Calculated properties

## ZnSe [P63mc], on the lattice of ZnS
PET-OMAD-S (machine-learned potential) results
Voigt–Reuss–Hill shear modulus: 24.44 GPa
E_Hill: 68.75 GPa
C11: 155.7 GPa
C12: 112.9 GPa
C13: 94.03 GPa
C33: 188.9 GPa
experiment: unstrained ZnSe (F-43m): shear modulus = 29.1 GPa, Young's modulus = 70.97 GPa

## Li2InGa [P63/mmc], at 2 GPa
DFT-PBEsol results
calculated electronic band gap: 0.00 eV

## HfZr3S8 [P-42m]
SevenNet-0 (machine-learned potential) results
remark: without LO-TO splitting
highest Γ-point phonon frequency: 338 cm-1

## Sn2ZnCdO6 [R3]
DFT-PBE results
unit-cell edge length a: 5.478 Å
lattice parameter c: 14.70 Å
mass density: 6.665 g/cc
average nearest-neighbor distance ⟨dNN⟩: 2.088 Å
shortest bond length from O to its first coordination sphere: 2.063 Å
d_max from O to its first coordination shell: 2.369 Å